First-principles data

When Ni0.75Pd0.25 (alloy, Fm-3m) at ambient pressure is measured, the saturation moment per atom is 0.59 μB. With r²SCAN, we obtain for Ni3Pd (Fm-3m) (at 4 GPa) a magnetic moment of 0.60 μB/atom.
With PBE+U, we obtain for KNi2F5 (Imma) a magnetic moment of 0.50 μB/atom.
With HSE, we obtain for Mn2Se3 (R-3) a magnetic moment of 0.00 μB/atom.
With r²SCAN, we obtain for CaNi2O4 (I41/a) a magnetic moment of 0.28 μB/atom.
With PBE+U, we obtain for AgLa4NiO8 (Cmmm) a magnetic moment of 0.09 μB/atom.
With GGA-PBE, we obtain for CoMn3B2 (Fmm2) a magnetic moment of 0.48 μB/atom.
Calculations on lithium manganese dioxide (LiMnO2) (P2/c) (pressure: 6 GPa) with PBE0 yield a magnetic moment of 0.00 μB/atom.
Calculations on Fe3GaO6 (R3) (+1% biaxial strain parallel to (0001), zero out-of-plane strain) with GGA-PBEsol yield a magnetic moment of 0.50 μB/atom.
Calculations on CoCuPt (P3m1) (+1.6% biaxial strain parallel to (0001), zero out-of-plane strain) with LAK yield a magnetic moment of 0.76 μB/atom.
With r²SCAN, we obtain for Co2FePd (P4mm) a magnetic moment of 1.74 μB/atom.
With GGA-PBEsol, we obtain for Mn2Ni5Pt (Cmmm) a magnetic moment of 1.15 μB/atom.
Calculations on S3SeVW (P3m1) (uniaxial strain ∥ [11-20]: +1%) with HSE03 yield a magnetic moment of 0.17 μB/atom.
With LDA, we obtain for S4SnV (P3m1) (-2.25% biaxial strain parallel to (0001), zero out-of-plane strain) a magnetic moment of 0.16 μB/atom.
Calculations on Mo2ReS5Se (P3m1) with PBE+D3(BJ) yield a magnetic moment of 0.06 μB/atom.
With r²SCAN, we obtain for CoFe2NiPd2 (Amm2) a magnetic moment of 1.59 μB/atom.
With r²SCAN, we obtain for VAg3 (Pm-3m) a magnetic moment of 0.93 μB/atom.
Calculations on CoRuTaTi (Pmmm) with LDA yield a magnetic moment of 0.27 μB/atom.
With rev-vdW-DF2, we obtain for SeTe7V2W2 (P3m1) (at the lattice parameters of W2Mo2SeTe7) a magnetic moment of 0.14 μB/atom.
With TPSS, we obtain for GeMn5NiSn (Amm2) a magnetic moment of 1.12 μB/atom.
Calculations on Cr2FeMn3O8 (R-3m) with PBE+U yield a magnetic moment of 1.64 μB/atom.
Calculations on ReSe8W3 (P-6m2) (uniaxial strain ∥ [11-20]: +1.6%) with LDA yield a magnetic moment of 0.00 μB/atom.
With GGA-PBE, we obtain for La2VOs2B2 (C2/c) a magnetic moment of 0.00 μB/atom.
Calculations on Cr2NbO8Ti (Cmmm) with HSEsol yield a magnetic moment of 0.42 μB/atom.
With GGA-PBE, we obtain for Co5Pd (P-6m2) a magnetic moment of 1.44 μB/atom.
With PBE+U, we obtain for Ag2GdS3Tl (Pnma) a magnetic moment of 1.00 μB/atom.
Calculations on FeLaO6Ti2 (I-42m) (at the lattice parameters of LaFeSc2O6) with r²SCAN yield a magnetic moment of 0.44 μB/atom.
Calculations on O3SbTi (P4mm) with rev-vdW-DF2 (remark: not the ground state) yield a magnetic moment of 0.00 μB/atom.
With PBE+U, we obtain for Ba2O6VY (Fm-3m) a magnetic moment of 0.00 μB/atom.
Calculations on PbFe2SnO6 (P4/mmm) with GGA-PBE yield a magnetic moment of 0.69 μB/atom.
Calculations on Co3Pt2Ni3 (Pm) (+1.5% uniaxial strain along [010]) with revPBE yield a magnetic moment of 0.98 μB/atom.
With GGA-PBEsol, we obtain for FePtB (Ima2) (on the lattice of FeNiB) a magnetic moment of 0.48 μB/atom.
Calculations on PbRuO3 (I4/mcm) with LAK yield a magnetic moment of 0.38 μB/atom.